Calculated properties

Crystal & Symmetry & Case & Functional & Result & experiment \\
\hline
ordered W$_{0.5}$Mo$_{0.5}$STe & P3m1 & Br substituting for S (next to 3 Mo), 1 in every 8 substituted & rev-vdW-DF2 & a-axis lattice constant 3.358 Å; c-axis length 13.36 Å; mean dopant-site bond length (CN = 3) 2.634 Å; volume change per atom 1.062 % & - \\
3R-MoSe$_{2}$ & R3m & - & rVV10 & a-axis lattice constant 3.360 Å; c-axis length 19.60 Å & a = 3.292, c = 19.392 Å (3-layer polytype, powder) \\
InAl$_{5}$N$_{6}$ & R3 & - & r²SCAN & a-axis lattice constant 5.503 Å; c-axis length 15.31 Å & - \\
TiOsP & P-62m & Nb substituting for Ti, dopant: Nb, 16.7% & GGA-PBEsol & a-axis lattice constant 6.203 Å; c-axis length 3.711 Å; mean dopant-site bond length (CN = 15) 2.894 Å; volume change per atom 0.654 % & - \\
NbRu$_{3}$ & P4/mmm & Cu substituting for Ru (site 2 of 2), 4.17% Cu-doped, under -1.6% (001) epitaxial strain & GGA-PBEsol & a-axis lattice constant 3.788 Å; c-axis length 3.908 Å; mean dopant-site bond length (CN = 12) 2.705 Å; volume change per atom -0.351 % & - \\
La$_{2}$MnCoSn$_{2}$ & P-4m2 & - & GGA-PBE & a-axis lattice constant 4.610 Å; c-axis length 7.102 Å; crystal density 6.922 g/cm³; average nearest-neighbour interatomic distance 2.864 Å; average distance between Co and its 4 nearest neighbours 2.727 Å & - \\
TiHfCN & R3m & - & GGA-PBEsol & a-axis lattice constant 3.133 Å; c-axis length 30.34 Å & - \\
Co2HfSi2 & I4/mmm & - & GGA-PBEsol & a-axis lattice constant 3.689 Å; c-axis length 9.522 Å & - \\
orthorhombic SnSe & Pnma & - & rev-vdW-DF2 & a-axis lattice constant 11.71 Å; lattice parameter b 4.208 Å; c-axis length 4.439 Å & a = 11.5, b = 4.1, c = 4.4 Å (orthorhombic, Pnma setting, powder X-ray diffraction, on the paper's own axes) \\
VSi$_{3}$C$_{4}$ & P3m1 & N substituting for C (site 4 of 4), 1 in every 16 substituted & GGA-PBE & a-axis lattice constant 3.085 Å; c-axis length 10.39 Å; mean dopant-site bond length (CN = 4) 1.934 Å; volume change per atom -0.717 % & - \\
CdZnTe2 & P-4m2 & - & r²SCAN & a-axis lattice constant 4.465 Å; c-axis length 6.389 Å & - \\
Fe2Co3Ni3 & P4mm & Ru substituting for Fe (next to 4 Co and 8 Ni), 25% Ru & GGA-PBEsol & a-axis lattice constant 3.504 Å; c-axis length 6.994 Å; mean dopant-site bond length (CN = 12) 2.487 Å; volume change per atom 1.525 % & - \\
ordered In$_{0.25}$Ga$_{0.5}$Al$_{0.25}$Sb & Pm & - & GGA-PBE & a-axis lattice constant 7.355 Å; lattice parameter b 4.447 Å; c-axis length 7.746 Å & - \\
NiO & R-3m & Cu substituting for Ni, 1 in every 14 substituted & GGA-PBEsol & a-axis lattice constant 2.924 Å; c-axis length 7.105 Å; mean dopant-site bond length (CN = 6) 2.124 Å; volume change per atom 0.310 % & - \\
CdTe & P3m1 & - & GGA-PBEsol & a-axis lattice constant 4.585 Å; c-axis length 7.520 Å & - \\
TiMoS2Te2 & P3m1 & Ga substituting for Ti, 1 in 4 & PBE+D3(BJ) & a-axis lattice constant 3.391 Å; c-axis length 13.08 Å; mean dopant-site bond length (CN = 3) 2.257 Å; volume change per atom 2.413 % & - \\
Ge2STe & Cm & - & GGA-PBEsol & a-axis lattice constant 7.100 Å; lattice parameter b 3.976 Å; c-axis length 6.798 Å; crystal density 5.594 g/cm³; average nearest-neighbour interatomic distance 2.594 Å; angle β between the conventional lattice vectors a and c 109.4 degrees & - \\
GeSi3 & P3m1 & - & GGA-PBE & a-axis lattice constant 3.896 Å; c-axis length 6.436 Å; crystal density 3.079 g/cm³; average nearest-neighbour interatomic distance 2.386 Å; smallest separation between two non-hydrogen atoms 2.380 Å & - \\
Th2GaH4 & I4/mcm & - & r²SCAN & a-axis lattice constant 7.554 Å; c-axis length 6.525 Å & - \\
Ru$_{3}$Rh & P-6m2 & - & r²SCAN & a-axis lattice constant 2.704 Å; c-axis length 8.565 Å & - \\
Rh & Fm-3m & substitutional Fe impurity, dopant: Fe, 6.25% & r²SCAN & a-axis lattice constant 3.798 Å; mean dopant-site bond length (CN = 12) 2.679 Å; volume change per atom -0.486 % & - \\
ordered Sn$_{0.25}$Ge$_{0.375}$Si$_{0.375}$ & P1 & - & GGA-PBEsol & a-axis lattice constant 4.091 Å; lattice parameter b 7.061 Å; c-axis length 7.123 Å & - \\
ilmenite-type LiNbO3 & R-3 & - & GGA-PBEsol & a-axis lattice constant 5.190 Å; c-axis length 14.15 Å; crystal density 4.462 g/cm³; average nearest-neighbour interatomic distance 1.935 Å; closest atom–atom distance 1.885 Å & a = 5.212, c = 14.356 Å (powder, Powder X-ray Rietveld refinement); LiNbO3 (R3c): density 4.63 g/cm³ (single crystal) \\
CoNiCu & Imm2 & - & GGA-PBE & a-axis lattice constant 2.499 Å; lattice parameter b 3.578 Å; c-axis length 7.528 Å; crystal density 8.940 g/cm³; average nearest-neighbour interatomic distance 2.487 Å; closest atom–atom distance 2.486 Å & - \\
BC8 Si & - & substitutional As impurity, 1 in every 32 substituted & r²SCAN & a-axis lattice constant 6.645 Å; mean dopant-site bond length (CN = 4) 2.443 Å; volume change per atom 0.093 % & - \\
Nb$_{2}$TiC$_{3}$ & P-3m1 & - & GGA-PBE & a-axis lattice constant 3.139 Å; c-axis length 7.669 Å & - \\
SiC & Pm & N substituting for C (site 2 of 6), 1 in every 12 substituted & r²SCAN & a-axis lattice constant 5.620 Å; lattice parameter b 3.094 Å; c-axis length 7.750 Å; mean dopant-site bond length (CN = 4) 2.272 Å; volume change per atom 3.070 % & - \\
Li$_{2}$AgIn & F-43m & - & r²SCAN & a-axis lattice constant 6.532 Å & a = 6.58 Å (X-ray powder diffraction) \\
Al$_{3}$V$_{3}$N$_{8}$ & P-6 & - & GGA-PBEsol & a-axis lattice constant 8.023 Å; c-axis length 3.116 Å & - \\
MgScInC$_{2}$ & P-4m2 & - & GGA-PBEsol & a-axis lattice constant 3.853 Å; c-axis length 5.348 Å; crystal density 4.352 g/cm³; average nearest-neighbour interatomic distance 2.284 Å; average distance between In and its 6 nearest neighbours 2.532 Å & - \\
BAs & P-6m2 & Ge substituting for As (site 1 of 2), dopant: Ge, 5.56% & rev-vdW-DF2 & a-axis lattice constant 3.394 Å; c-axis length 7.309 Å; mean dopant-site bond length (CN = 3) 1.973 Å; volume change per atom -0.572 % & - \\
Sn$_{2}$GeSeTe$_{2}$ & P3m1 & Sb substituting for Sn (next to 6 Te), 1 in every 8 substituted & GGA-PBEsol & a-axis lattice constant 4.255 Å; c-axis length 10.68 Å; mean dopant-site bond length (CN = 6) 3.127 Å; volume change per atom -0.081 % & - \\